Calculated properties

compound & space group & method & remark & highest optical phonon frequency at Γ [cm^-1] & experiment \\
\hline
orthorhombic cesium lutetium cadmium telluride CsLuCdTe$_3$ & Cmcm, #63 & r²SCAN+rVV10 & without LO-TO splitting & 172 & - \\
rock-salt BaS & Fm-3m & r²SCAN+rVV10 & without LO-TO splitting & 152 & highest zone-centre phonon = 150 cm⁻¹ (infrared reflection TO mode) \\
monoclinic Cu(HSeO$_3$)$_2$ (copper(II) hydrogen selenite) & P2$_1$/c, #14 & DFT (r2SCAN) & without LO-TO splitting & 3098 & - \\
tetragonal iron gold oxide FeAuO$_4$ & I4$_1$md, #109 & r²SCAN+U & without LO-TO splitting & 686 & - \\
full-Heusler Ru$_2$TiSi & - & DFT (r2SCAN) & without LO-TO splitting & 302 & - \\
monoclinic barium lanthanum bismuth oxide Ba$_2$LaBiO$_6$ & C2/m, #12 & DFT (r2SCAN) & without LO-TO splitting & 647 & - \\
monoclinic potassium molybdenum oxide KMo$_5$O$_{13}$ & P2$_1$, #4 & r²SCAN+U & without LO-TO splitting & 860 & - \\
monoclinic Ge$_2$Ta$_2$O$_8$(SO$_4$) & Cc, #9 & DFT (r2SCAN) & without LO-TO splitting & 1232 & - \\
tetragonal Y$_2$CuZnAs$_2$O$_2$ & P$\bar{4}$m2, #115 & DFT (r2SCAN) & without LO-TO splitting & 535 & - \\
rhombohedral Tl$_3$ZrSb$_3$S$_8$ & R$\bar{3}$m, #166 & r²SCAN+rVV10 & has imaginary modes; without LO-TO splitting & 294 & - \\
tetragonal copper niobium vanadium selenide Cu$_6$NbVSe$_8$ & P$\bar{4}$2m, #111 & DFT (r2SCAN) & without LO-TO splitting & 352 & - \\
tetragonal strontium copper arsenide SrCu$_2$As$_2$ & I4/mmm, #139 & DFT (r2SCAN) & has imaginary modes; without LO-TO splitting & 190 & - \\